Calculated properties

Q: What does mBJ give for orthorhombic Hf$_2$ZrSiO$_8$ (Amm2, No. 38) (fixed Hf$_2$ZrTiO$_8$ cell)?
A: The harmonic mean of the directional hole effective masses is 3.342 m_e.

Q: What does DFT (PBEsol) give for L12 Cu$_3$Zn (remark: without LO-TO splitting)?
A: The ω$_{max}$(Γ) is 240 cm^-1.

Task: estimate the DFT (PBE) result for hexagonal LaCl$_3$ (remark: without LO-TO splitting).
Answer: ω$_{max}$(Γ) 240 cm^-1
Experiment gives LaCl3 (P63/m) a highest zone-centre phonon of 217 cm⁻¹ (Raman scattering).

Q: What does PBE+D3+SOC give for orthorhombic ordered In$_{0.5}$Ga$_{0.5}$P$_{0.5}$Sb$_{0.5}$ (Pmm2, No. 25) (biaxially strained by +2.4% in the (100) plane)?
A: The lowest zone-centre optic mode frequency (negative when imaginary) is 57.79 cm^-1.

Task: estimate the PET-MAD-S 1.6+D3(BJ) (machine-learned potential) result for monoclinic ordered AlP$_{0.25}$As$_{0.5}$Sb$_{0.25}$ (Cm, No. 8).
Answer: incompressibility 67 GPa

Task: estimate the DFT (r2SCAN) result for monoclinic Ga$_2$AlSbAs$_2$ (Cm, No. 8) (biaxially strained by -2% in the (001) plane).
Answer: average volume per atom 24.1 Å^3/atom

Task: estimate the r²SCAN+rVV10 result for AuCu2In (F-43m) (remark: doubtful: it includes the strain energy of another functional's geometry).
Answer: formation energy per atom -0.02 eV per atom

Q: What does MEAM (force field) give for monoclinic CuZr (Cm, No. 8)?
A: The average volume per atom is 17.3 Å^3/atom.

Q: What does DFT (LDA) give for rhombohedral Mg$_2$AsI (R3m, No. 160)?
A: The calculated minimum direct band gap is 0.634 eV.

Q: What does SevenNet-0 (machine-learned potential) give for trigonal Fe$_8$CoNi$_3$ (P-3m1, No. 164)?
A: The formation energy per atom is 0.00 eV per atom.

Q: What does PBE+D3(BJ) give for trigonal TaSn$_2$S$_4$Se$_2$ (P-3m1, No. 164)?
A: The average volume per atom is 22.1 Å^3/atom.

Q: What does DFT (PBE) give for ScTlSe2 (R-3m) (-1.2% uniaxial strain along [0001])?
A: The average volume per atom is 26.6 Å^3/atom.